DFT-LDA gives a sheet of MnP2GeSe6 (C2) (1 layer) a conduction band minimum below the vacuum level of 4.48 eV.
revPBE predicts that a (10-11)-oriented surface of ilmenite CdTiO3 (R-3, rhombohedral) (8.7 Å thick layer) (remark: doubtful: it includes the strain energy of another functional's geometry) has a surface energy of 0.89 J/m^2.
DFT (PBEsol) predicts that a (111) film of Au (about 13 Å thick, with W for the outermost Au) has an average distance from each atom to its closest neighbor of 2.637 Å, a z_max − z_min of the atomic positions of 12.05 Å and a substituent–host nearest-neighbor distance in the film of 2.451 Å.
revPBE+D3(BJ) gives a (11-20)-oriented surface of AuAlTe2 (R3m, rhombohedral) (8.9 Å thick layer) a conduction band minimum below the vacuum level of 3.80 eV.
r²SCAN+rVV10 gives a 2D form of HfSnSe4 (P2/m, monoclinic) (2-layer-thick film) a D(E) averaged from about 0.2 eV below to about 0.2 eV above EF of 0.172 states/eV per atom.
DFT (PBE) predicts that a (11-20)-oriented surface of 2H-CaGe2 (8.0 Å thick layer) has a conduction band minimum below the vacuum level of 3.73 eV.
DFT-LDA predicts that a sheet of GeBi2Te4 (R-3m) (2 layers) has a cleaving energy of 0.36 J/m^2.
LAK predicts that a 2D form of SnSb2Se2Te2 (R3m, rhombohedral) (1 monolayer) (remark: doubtful) has a conduction band minimum below the vacuum level of 4.52 eV.
rev-vdW-DF2 gives Sb_{Te}^{×} (site 7 of 7) in GeBiSb3Te7 (P3m1, trigonal) (supercell of 36 atoms) a mean radial displacement of the defect's first coordination shell (positive outward) of -0.115 Å and a maximum change in position of a host atom of 0.119 Å.
r2SCAN meta-GGA gives SrCuSb (P63/mmc, hexagonal) a lattice parameter along the a axis of 4.513 Å and a lattice constant c of 8.899 Å. Experiment gives it a = 4.52, c = 8.81 Å (single crystal, single-crystal X-ray photographs).
PET-MAD-S 1.6 (machine-learned potential) gives TiVSi4 (F222, orthorhombic) (remark: without LO-TO splitting) a top zone-centre optical mode of 461 cm-1.
MACE-MPA-0 (machine-learned potential) gives GeS (R3m, rhombohedral) a maximum zone-centre phonon frequency ω_max of the modelled cell of 201.8 cm-1.
DFT (PBEsol) gives Ga4As3N (P-43m, cubic) (remark: doubtful) a D(E) averaged from about 0.4 eV below to about 0.4 eV above EF of 0.107 states/eV per atom.
DFT (PBEsol) predicts that a (11-20)-oriented surface of PtCuSn2 (P-3m1, trigonal) (8.2 Å thick layer) has a surface energy of 1.16 J/m^2.
MACE-MPA-0 (machine-learned potential) gives the (11-20) surface of TaRu (R-3m) (8.7 Å film) a surface energy of 2.28 J/m^2.
SevenNet-l3i5 (machine-learned potential) predicts that F_{O} in hexagonal GeO2 (1 of 18 replaced) has a ΔE_sub of 0.59 eV.
PBE+D3(BJ) predicts that a sheet of InGaSSe (R3m) (4 layers) has a cleaving energy of 0.33 J/m^2.
r2SCAN meta-GGA gives a (11-20)-oriented surface of TiTaC2 (R-3m, rhombohedral) (7.7 Å thick layer) a D(E) averaged from about 0.2 eV below to about 0.2 eV above EF of 0.329 states/eV per atom.
DFT (PBE) gives TaZrS4 (P2/m) a D(E) averaged from about 0.2 eV below to about 0.2 eV above EF of 0.343 states/eV per atom.
r²SCAN+D3(BJ) predicts that a 2D form of ordered Sn0.5Ge0.5S2 (I41/a, tetragonal) (3-layer-thick film) has an average distance from each atom to its closest neighbor of 2.260 Å, a z_max − z_min of the atomic positions of 14.03 Å and an average interlayer distance d of 5.554 Å.
r²SCAN+rVV10 gives Br_{Se} (site 1 of 3) in ordered GaTe0.25Se0.75 (P3m1, trigonal) (1-in-12 doping, with +2.4% equibiaxial strain parallel to (0001)) (remark: doubtful: the moment doesn't fit the electron count, so bands are partly filled on this k-mesh) a net magnetic moment of the simulation cell (spin only) of 0.556 Bohr magnetons and a largest on-site spin moment of 0.029 Bohr magnetons.
DFT (PBEsol) predicts that Fe2PtPd (Pmmm, orthorhombic) has a lattice parameter along the a axis of 2.681 Å, a unit cell dimension b of 3.704 Å, a lattice constant c of 5.366 Å, a crystal density of 12.87 g/cm3, an average distance from each atom to its closest neighbor of 2.648 Å and a minimum atomic pair distance r_min of 2.645 Å.
PBE0@PBE predicts that Vac_{In}^{×} in BaInBO3F2 (P-62c, hexagonal) (supercell of 48 atoms) has a theoretical largest Eg near the Fermi energy of 3.280 eV, a theoretical energy gap between occupied and unoccupied states of 2.406 eV, a net magnetic moment of the simulation cell (spin only) of 2.984 Bohr magnetons and a largest on-site spin moment of 0.368 Bohr magnetons.
r2SCAN meta-GGA gives Vac_{Al}^{×} in cubic Cs3AlF6 (40-atom supercell, referenced to the pure elements) an E_f of 17.90 eV.
HSE06@PBE predicts that Vac_{Te}^{×} (site 2 of 3) in a sheet of ordered Sb2Se0.5Te2.5 (supercell of 20 atoms) (remark: doubtful) has a conduction band minimum below the vacuum level of 4.29 eV.
DFT (PBEsol) gives a (11-20)-oriented surface of Cd2Mn3Te5 (R3m, rhombohedral) (9.0 Å thick layer) (remark: not the ground state) a surface energy of 0.32 J/m^2.
PET-OMat-S+D3(BJ) (machine-learned potential) predicts that Ge_{Ga} (site 2 of 5) in InGa5As6 (P3m1, trigonal) (1 of 20 replaced) has a ΔE_sub of 0.97 eV.
MACE-MPA-0 (machine-learned potential) gives a (11-20)-oriented surface of PdPtSbBi (P3m1, trigonal) (6.3 Å thick layer) a surface energy of 0.66 J/m^2.
DFT-LDA predicts that a (100)-oriented surface of PdNiSi2 (Pmn21, orthorhombic) (10.2 Å thick layer) (remark: doubtful: it includes the strain energy of another functional's geometry) has a surface energy of 2.01 J/m^2.
WC predicts that SnS2 (I-42d, tetragonal) (remark: doubtful: it relaxed to a cell whose proportions differ from the given one's by over 8%) has a mean atomic volume of 27.3 Å^3/atom.
HSE06@PBE gives a (010)-oriented surface of CdHgZnS3 (Cm, monoclinic) (4.1 Å thick layer) an E_vac − E_VBM of 6.61 eV.
HSE06 hybrid DFT predicts that a (110)-cut slab of TaTiRu2 (with a thickness of about 9 Å) (remark: doubtful: this k-mesh is coarse for a metal) has a workfunction of 4.67 eV.